{"formula": "Ge4Si", "sg": "C2/m", "case": "(100) surface, 11.6 Å film, hydrogen-capped", "xc": "DFT (PBE)", "calculated min. direct gap [eV]": 0.997, "experimental value": "Si0.2Ge0.8 (hexagonal (lonsdaleite, 2H) random alloy, P63/mmc): band gap = 0.57 eV (nanostructure, 4 K, photoluminescence)"}
{"formula": "magnesium zinc oxide Mg2ZnO3", "sg": "Immm, #71", "case": "(001) slab, 18.1 Å film", "xc": "HSE06@PBE", "calculated min. direct gap [eV]": 3.111}
{"formula": "cubic Ag2O", "sg": "Pn-3m", "case": "(111) surface, 11.1 Å film", "xc": "HSE06 hybrid DFT", "calculated min. direct gap [eV]": 1.408, "experimental value": "bulk Ag2O (Pn-3m): band gap = 1.4 eV (direct, approximate)"}
{"formula": "(110)-oriented zinc blende gallium(III) arsenide surface", "sg": "F-43m, #216", "case": "12.2 Å film", "xc": "r2SCAN meta-GGA", "calculated min. direct gap [eV]": 1.266, "experimental value": "bulk GaAs (zincblende, F-43m): band gap = 1.4 eV"}
{"formula": "(11-20)-oriented ferroelectric lithium tantalate surface", "sg": "R3c, #161", "case": "10.3 Å film", "xc": "DFT-LDA", "calculated min. direct gap [eV]": 3.441, "experimental value": "bulk LiTaO3 (R3c): smallest direct gap = 4.9 eV (298 K)"}
{"formula": "(0001)-oriented 4H-germanium surface", "sg": "P63/mmc, #194", "case": "6.6 Å film, hydrogen-capped", "xc": "HSE06 hybrid DFT", "calculated min. direct gap [eV]": 1.484}
{"formula": "tantalum niobium oxide TaNbO5", "sg": "Pmn21, #31", "case": "(100) slab, 7.7 Å film", "xc": "DFT (PBE)", "calculated min. direct gap [eV]": 2.906}
{"formula": "half-Heusler LiCdAs", "sg": "F-43m", "case": "(110) surface, 6.7 Å film", "xc": "DFT (PBE)", "calculated min. direct gap [eV]": 0.545}
{"formula": "ordered MoTe1.5S0.5", "sg": "Cm, #8", "case": "atomically thin sheet, 2 layers", "xc": "HSE06@PBE", "calculated min. direct gap [eV]": 1.186}
{"formula": "Tl2SnCl6", "sg": "Fm-3m", "xc": "HSE06@PBE", "calculated min. direct gap [eV]": 3.732}
{"formula": "indium monotelluride (InTe)", "sg": "P63/mmc, #194", "case": "atomically thin sheet, 1 layer", "xc": "PBEsol+D3", "calculated min. direct gap [eV]": 1.593, "experimental value": "InTe (P63/mmc): band gap = 2.1 eV (film, 1 layer, scanning tunnelling spectroscopy)"}
{"formula": "monoclinic indium niobate", "xc": "HSE03", "calculated min. direct gap [eV]": 4.529}